DFT results

formula; space group; system; theory; remark; result; measured
ordered PtS1.4Se0.6; P3m1; ordered P3m1 structure with 20% unlike-atom pairs; rev-vdW-DF2; -; formation energy -0.44 eV atom⁻¹; -
Ru2SnPb3O9; P4/mmm; (100)-plane biaxial strain: -2%; PET-OMat-S (machine-learned potential); -; mean atomic volume 12.9 Å3/atom; -
2H-gallium antimonide; -; [11-20] axis strained by +2.4%, remaining dimensions unchanged; DFT (PBEsol); -; "mean nearest-neighbour distance 2.657 Å; d_min(Sb–first shell) 2.657 Å; longest Sb–X distance (X = first-shell neighbor) 2.672 Å"; -
AgAu2N; P4/mmm; -; RPBE; -; formation energy 0.70 eV atom⁻¹; -
NbTiHf2N4; Pmn21; (001)-plane biaxial strain: +1%; DFT (PBE); -; "longest Ti–X distance (X = first-shell neighbor) 2.259 Å; ε_⊥ (normal to the (001) plane) -0.538 %"; -
ordered CdTe0.75Se0.25; P-43m; (111)-plane biaxial strain: +3%; Stillinger-Weber (force field); -; lowest zone-center optical phonon frequency (negative if imaginary) 75.00 cm^-1; -
Cu3Au; Pm-3m; on the lattice of Ag3Au; revPBE; -; theoretical bandgap energy 0.00 eV; unstrained Cu3Au (phase not stated): band gap 0 eV (metallic, no gap)
zirconium dioxide; P3121; -; MACE-MPA-0+D3(BJ) (machine-learned potential); -; formation energy -3.13 eV atom⁻¹; ZrO2 (baddeleyite, P21/c): formation enthalpy -1100.6 kJ/mol
Fe2SeTe; P-3m1; -; DFT (PBEsol); doubtful; D(E) averaged from about 0.2 eV below to about 0.2 eV above E_F 1.081 states/eV per atom; -
VHfO4; P-421m; biaxially strained by +2% in the (001) plane, cell otherwise fixed; DFT (PBE); -; net magnetic moment μ 0.17 μB/atom; -
zinc-blende gallium(III) arsenide; -; (110)-plane biaxial strain: -1.5%; DFT-LDA; -; mean atomic volume 21.7 Å3/atom; unstrained GaAs (F-43m): volume 22.59 Å³/atom (diffraction)
ordered Zr0.5Hf0.5O2; P4/mmm; keeping the ZrTiO4 lattice; DFT (PBE); -; theoretical bandgap energy 3.48 eV; -
germanium monosulfide; R3m; biaxially strained by +1.5% in the (0001) plane, cell otherwise fixed; r2SCAN meta-GGA; doubtful: it relaxed to a cell whose proportions differ from the given one's by over 8%; "energy difference ΔE with respect to the unstrained lattice 3.667 meV per atom; average in-plane stress (σ_xx + σ_yy)/2 (tensile > 0) 1.897 GPa"; -
MgMnSeTe; Pm; +1% uniaxial strain along [001]; DFT (PBEsol); -; net magnetic moment μ 0.00 μB/atom; -
Ca2SSe; P-6m2; -; DFT (PBEsol); -; theoretical E_g (direct) 2.720 eV; -
IrRu; Pm-3m; -; revPBE; -; net magnetic moment μ 0.69 μB/atom; -